crystal, space group, method, E_form [eV/atom], experiment
L12 Ni₃Ge, -, r²SCAN, -0.24, formation enthalpy -117 kJ/mol
tetragonal HfAg₂Tl₂Te₄, "P4₂/mcm, tetragonal", r2SCAN+rVV10, -0.45, -
2H-MoTe2, P63/mmc, r2SCAN+rVV10, -0.31, "MoTe2 (P21/m): formation enthalpy -84 kJ/mol, or -0.2902 eV/atom (powder, 298.15 K, quoted from O'Hare and Hope)"
monoclinic W₃Mg₄TeO₁₆, "P2, monoclinic", HSE, -2.25, -
trigonal Ac₂O₂S, "P3̄m1, trigonal", r²SCAN, -3.41, -
triclinic GaNi₁₅CoLu₄Ca₆Si₃, "P1̄, triclinic", r²SCAN, -0.38, -
orthorhombic TaHf₂O₂N₃, "Cmcm, orthorhombic", HSE, -2.27, -
cubic Co₈Fe₃TiSi₄, "Pm3̄m, cubic", r²SCAN, -0.47, -